formula & symmetry & case & theory & remark & result & experimental value \\
\hline
orthorhombic vanadium monoselenide & Cmcm & +3% uniaxial strain along [010] & MACE-MPA-0 (machine-learned potential) & doubtful: it relaxed to a cell whose proportions differ from the given one's by over 8% & strain energy 0.946 meV per atom; σ$_{uniaxial}$ (tensile > 0) 0.635 GPa & - \\
hexagonal V$_{3}$Se$_{2}$Te$_{4}$ & P-6m2 & - & rVV10 & - & enthalpy of formation -0.33 eV per atom & - \\
rhombohedral Cd$_{3}$Hg$_{2}$Se$_{4}$Te & R3m & - & r2SCAN+rVV10 & - & enthalpy of formation -0.48 eV per atom & - \\
tetragonal TaWSi$_{4}$ & P4/nmm & - & vdW-DF-cx & - & density of states within about 0.4 eV of the Fermi energy 0.210 states/eV per atom & - \\
MnAl2Ga & P63/mmc & spins 90° spiral & DFT-PBEsol & - & atomic volume 14.5 Å³ per atom & - \\
hexagonal U$_{2}$Fe$_{3}$Al & P6$_{3}$/mmc & - & DFT-PBEsol & doubtful & total magnetic moment per atom 0.24 μB/atom & - \\
triclinic C$_{14}$H$_{14}$N$_{4}$O$_{4}$ & P-1 & +1.5% biaxial strain in the (001) plane & HSE06+D3(BJ) & - & calculated band gap E$_{g}$ 3.12 eV & - \\
coesite (SiO2) & C2/c & - & DFT-PBEsol & - & atomic volume 11.6 Å³ per atom & volume = 11.45 Å³/atom (diffraction) \\
CsMnCl3 & Pm-3m & - & PBEsol+SOC & - & maximum local spin moment 4.309 μ_B; max. abs. orbital moment on a single atom 0.005 μ_B & - \\
rhombohedral GaAl$_{4}$P$_{4}$As & R3m & - & hybrid DFT (HSE06) & - & calculated band gap E$_{g}$ 2.08 eV & - \\
trigonal Au$_{3}$Ag$_{6}$Sn$_{2}$Bi & P3m1 & - & PET-OMat-S (machine-learned potential) & - & atomic volume 20.4 Å³ per atom & - \\
orthorhombic AgSbSe & Pnma & +1.6% uniaxial strain along [001] & B3LYP & doubtful: the run may have ended in a false, metastable or unconverged electronic or spin state & calculated smallest direct gap 0.259 eV & - \\
trigonal KCdCrBr$_{6}$ & P312 & +1% biaxial strain in the (0001) plane & hybrid DFT (HSE06) & - & maximum local spin moment 3.061 μ_B; strain energy 0.680 meV per atom; mean biaxial stress (tension positive) 0.402 GPa & - \\
tetragonal LiCd$_{2}$GaTe$_{4}$ & I-4 & - & revM06 & - & atomic volume 32.2 Å³ per atom & - \\
rhombohedral IrCo$_{4}$Ni$_{2}$ & R3m & - & DFT (r2SCAN) & - & atomic volume 11.5 Å³ per atom & - \\
2H-zinc(II) selenide & - & -3% uniaxial strain along [11-20] & DFT (LDA) & - & harmonic mean of the directional hole effective masses 0.243 mₑ; strain energy 5.462 meV per atom; σ$_{uniaxial}$ (tensile > 0) -2.693 GPa & unstrained ZnSe (zincblende, F-43m): hole mass = 0.6 m_e (300 K) \\
tetragonal CoNi$_{2}$Ga & P4/mmm & - & HISS & - & total magnetic moment per atom 0.64 μB/atom & - \\
orthorhombic POCl$_{3}$ & Pmn2$_{1}$ & at 1.5 GPa & r2SCAN+D3(BJ) & - & strong-absorption onset (α = 10 μm⁻¹) 6.038 eV; reflectance R at λ = 589 nm 7.439 %; real refractive index (589 nm) 1.750; optical extinction coefficient at a wavelength of 589 nm 0.000; real refractive index (193 nm) 2.189; optical extinction coefficient at a wavelength of 193 nm 0.264 & - \\
hexagonal ZrRhGa & P6$_{3}$/mmc & - & r2SCAN+SOC & - & atomic volume 16.5 Å³ per atom & - \\
orthorhombic AgCoF$_{4}$ & Cmmm & - & DFT (r2SCAN) & - & total magnetic moment per atom 0.00 μB/atom & - \\
rhombohedral Ta$_{5}$C$_{3}$P$_{2}$ & R-3m & - & MS-PBEl & - & density of states within about 0.2 eV of the Fermi energy 0.264 states/eV per atom & - \\
tetragonal Pb$_{2}$SSe & P4mm & - & DFT (LDA) & doubtful: the gap is so narrow that the bands may be inverted & harmonic mean of the directional hole effective masses 0.124 mₑ & - \\
cubic Ni$_{2}$SiGe & Fm-3m & at 12 GPa & DFT-PBEsol & without LO-TO splitting & highest optical phonon frequency at Γ 266 cm⁻¹ & - \\
KIF6 & R-3m & - & DFT (LDA) & - & atomic volume 15.8 Å³ per atom & - \\
tetragonal LiInGeSe$_{4}$ & I-4 & - & PET-OMat-S (machine-learned potential) & - & enthalpy of formation -0.61 eV per atom & - \\
cubic Pr$_{3}$Sn & Pm-3m & - & DFT-PBEsol & - & unit cell dimension a 4.693 Å; calculated density 8.701 g cm⁻³; mean nearest-neighbor separation 3.318 Å & - \\
tetragonal pentatungsten trisilicide & I4/mcm & +1.6% biaxial strain in the (110) plane, other dimensions held & MS-B86bl & - & density of states within about 0.4 eV of the Fermi energy 0.594 states/eV per atom & - \\
rhombohedral potassium niobium oxide & R3m & +1% biaxial strain in the (10-10) plane & DFT-PBEsol & - & atomic volume 13.0 Å³ per atom & unstrained KNbO3 (P4mm): volume = 12.98 Å³/atom (diffraction) \\
tetragonal BaIrRhP$_{2}$ & I-4m2 & - & DFT-PBEsol & - & wavenumber of the lowest-lying optical phonon at the Brillouin zone centre (negative if imaginary) 79.53 cm⁻¹ & - \\
trigonal Cd$_{2}$Mg$_{2}$Se$_{3}$Te & P3m1 & - & DFT (r2SCAN) & - & calculated density 4.545 g cm⁻³; mean nearest-neighbor separation 2.642 Å; unit cell dimension a 4.358 Å; lattice parameter c 14.17 Å; mean distance between the magnesium site and the 4 closest atoms 2.635 Å & - \\
cubic NaAu$_{3}$MnTe$_{4}$ & P-43m & on the lattice of NaAu3TiTe4 & DFT (LDA) & - & spin polarization around the Fermi energy 43.38 %; maximum local spin moment 3.390 μ_B & - \\
MgZnO2 & C2/m & at 16 GPa & DFT-PBEsol & - & harmonic mean of the directional hole effective masses 1.014 mₑ & - \\